Calculated properties

When Ni3Sb (100) [No. 139] (t_film = 9.2 Å) is calculated with HSE06, the calculated band-gap energy is 0.00 eV.
When CaAgAuGeS4 [No. 5] is calculated with HSE06, the calculated band-gap energy is 1.63 eV.
In experiments on ZnTe (F-43m), the band gap is 2.2 eV (approximate). We ran PBEsol on zinc telluride and found that its calculated band-gap energy is 1.24 eV.
We ran r2SCAN on MoAl (001) [No. 227] (t_film = 7.7 Å) and found that its calculated band-gap energy is 0.00 eV.
When the (101) surface of MgTi [P4/nmm] (8.2 Å film) is calculated with HSE06, the calculated band-gap energy is 0.00 eV.
We ran HSE06 on Sc2RhZn [Fm-3m] and found that its calculated band-gap energy is 0.00 eV.
When bulk ThNF (R-3m) is measured, the band gap is 3.0 eV (approximate experimental value). We ran r2SCAN+SOC on the (10-10) surface of ThNF [R-3m] (4.6 Å film) and found that its calculated band-gap energy is 1.25 eV.
When the (010) surface of BaMg5Pt2 [Immm] (12.2 Å film) is calculated with r2SCAN, the calculated band-gap energy is 0.00 eV.